[r²SCAN] Y8Ge [P-62m]: E_f = -0.2 eV/atom
[r²SCAN] SrRh5Ge3 [P63/m], no spin: E_f = -0.7 eV/atom
[r²SCAN] BaCoN [Pnma]: magnetization M = 0.6 μ_B/atom
[r2SCAN+rVV10] berndtite (SnS2) [P-3m1]: E_f = -0.5 eV/atom; vs observed: formation enthalpy -167.4 kJ/mol (298 K)
[r²SCAN] BaGa2TiO6 [R-3m]: atomic volume = 12 Å3/atom
[r²SCAN] TiMoN2 [P63/mmc]: density ρ = 7.27 g/cm^3, formation energy ΔE_cp relative to the most competing phases = 125 meV per atom, cohesion energy = 6.09 eV/atom, density of states at the Fermi energy = 0.43 per eV per atom
[r²SCAN] Ag2RuF6 [P42/mnm]: density ρ = 5.10 g/cm^3, formation energy ΔE_cp relative to the most competing phases = -20 meV per atom, cohesion energy = 3.59 eV/atom
[SCAN] MgSiO3 [Pbcn]: calculated minimum vertical gap between the valence and conduction bands = 5.54 eV; vs observed: MgSiO3 (enstatite, Pbca): band gap 8.8 eV (300 K, normal-incidence specular reflectance)
[r2SCAN+U] Li4Mn8Fe3GaO16 [P-4m2]: energy lowering from the trial's own spin structure to the most stable one found, whether collinear or non-collinear = 16.1 meV per magnetic atom, energy lowering due to spin noncollinearity with the structure frozen = 14.2 meV per magnetic atom, angle between the closest noncollinear magnetic moments = 124 °, stabilisation energy of non-collinear magnetic order with respect to the lowest-energy collinear order = 16.1 meV per magnetic atom, energy lowering from the most stable planar or collinear to a non-coplanar spin structure = 0.0 meV per magnetic atom, ΔE = E(FM) − E(lowest order, noncollinear included) = 213 meV per magnetic atom
[r²SCAN] Mg5VO6 [P4/mmm]: magnetization M = 0.0 μ_B/atom
[r²SCAN] K8Pb2O7(O2) [P1]: atomic volume = 20 Å3/atom
[r²SCAN] CsBeVS3 [Pnma] (remark: the magnetic order is undecided): max. atomic moment = 1.72 Bohr magnetons, μ_0M = 0.17 T, energy advantage of parallel spin alignment over the best alternative arrangement = 0.0 meV per magnetic atom
[r²SCAN] BaZnTi2N4 [Ama2]: density ρ = 4.40 g/cm^3, formation energy ΔE_cp relative to the most competing phases = 13 meV per atom, cohesion energy = 5.29 eV/atom
[r²SCAN] Sc3AlO (100) [Pm-3m]: γ_surf = 1.3 J m⁻²
[r²SCAN] ZrNb2MnFe4 [R3m] (remark: the magnetic order is undecided): max. atomic moment = 2.74 Bohr magnetons, μ_0M = 0.96 T, absolute spin polarisation at the Fermi level = 25 %, energy advantage of parallel spin alignment over the best alternative arrangement = 1 meV per magnetic atom
[r2SCAN+rVV10] TiO(NO3)2 [I-4]: E_f = -1.1 eV/atom
[r2SCAN+rVV10] Pd3SnO5 [Pmmm]: atomic volume = 13 Å3/atom
[r²SCAN] ZrNi2 [Fd-3m], (110) surface, no spin: γ_surf = 2.2 J m⁻²
[r²SCAN] zinc blende MgS: incompressibility = 60 GPa; vs observed: MgS (Fm-3m): bulk modulus 78.9 GPa (powder, high-pressure equation of state)
[HSE] Si5O(PO4)6 [R-3]: calculated bandgap energy = 7.8 eV
[r²SCAN] BaY2Mg2C3 [Pm] (remark: the magnetic order is undecided): magnetization M = 0.0 μ_B/atom
[r2SCAN+U] NiFe3O5F [C2]: density ρ = 5.26 g/cm^3, formation energy ΔE_cp relative to the most competing phases = 29 meV per atom
[r²SCAN] Ti3Mo [Immm]: E_f = 0.0 eV/atom
[r²SCAN] Co3Si [I4/mcm]: density ρ = 8.03 g/cm^3, formation energy ΔE_cp relative to the most competing phases = 107 meV per atom, cohesion energy = 4.85 eV/atom, density of states at the Fermi energy = 0.75 per eV per atom